Computed values

compound  space group  case  theory  remark  result  measured
rhombohedral LaOH  R-3m  neutral point defect v_H, supercell of 24 atoms  DFT (r2SCAN)  -  net spin moment of the cell 1 μB; largest spin moment on one atom 0.051 μB  -
monoclinic InHBr  C2/m  -  rev-vdW-DF2  -  energy of formation -0.56 eV/atom  -
chalcopyrite AgGaTe2  -  -  DFT (PBEsol)  -  bulk modulus 50 GPa  bulk modulus = 41.2 GPa (by x-ray diffraction under pressure, on a powder)
rhombohedral KInSbH (11-20)  R3m  d_slab = 11.3 Å  HISS  -  calculated band gap 1.91 eV  -
monoclinic BiGaSe3 (010)  P2_1/m  d_slab = 11.7 Å  hybrid DFT (HSE06)  -  calculated band gap 1.97 eV  -
MgAu5As  P4/mmm  Zn substituting for Au (10-fold site), 1 in 20  hybrid DFT (HSE06)  doubtful: it includes the strain energy of another functional's geometry  substitution energy -0.23 eV  -
monoclinic K2CaBr4  C2/m  -  r2SCAN+D3(BJ)-ATM  -  hole mass (harmonic mean over directions) 1.302 m_e  -
monoclinic SrV2O6  C2/c  -  hybrid DFT (HSE06)  doubtful: it includes the strain energy of another functional's geometry  energy of formation -2.72 eV/atom  -